DFT-PBEsol gives Na2PdP (sodium palladium phosphide) (R3m, #160) a formation energy of -0.38 eV per atom.

DFT (r2SCAN) gives Cs3Hg4F13 (I4/mmm) a formation energy of -1.89 eV per atom.

r2SCAN+rVV10 predicts that B2 NiGa (Pm-3m, #221) has a formation energy of -0.38 eV per atom. Measurements on NiGa (Pm-3m) find a formation enthalpy of -89.7 kJ/mol (give or take 0.02, by high-temperature direct synthesis calorimetry).

r2SCAN+rVV10 predicts that CsMoI4 (cesium molybdenum iodide) (R3m, #160) has a formation energy of -0.82 eV per atom.

DFT (r2SCAN) predicts that Na2C2 (sodium carbide) (Pa-3, #205) has a formation energy of 0.13 eV per atom. As measured, Na2C2 (I41/acd) has a formation enthalpy of 17.2 kJ/mol.

DFT (r2SCAN) predicts that Th2NbVS6 (P21/c) has a formation energy of -1.82 eV per atom.

DFT (r2SCAN) predicts that the Pm-Mg-Zn compound PmMg4Zn2 (Fmmm, #69) has a formation energy of -0.14 eV per atom.

DFT (r2SCAN) predicts that Cu3BS3 (Cc, #9) has a formation energy of -0.26 eV per atom.

DFT (r2SCAN) gives LaCrSiN (P4/nmm, #129) a formation energy of -0.92 eV per atom.

DFT (r2SCAN) predicts that KSrNbTcO6 (P4/nmm, #129) has a formation energy of -2.62 eV per atom.

r2SCAN+U gives K3CoF6 (potassium cobalt fluoride) (P-1, #2) a formation energy of -2.75 eV per atom.

DFT (r2SCAN) predicts that SrRh2Sb2 (strontium rhodium antimonide) (P4/nmm, #129) has a formation energy of -0.78 eV per atom.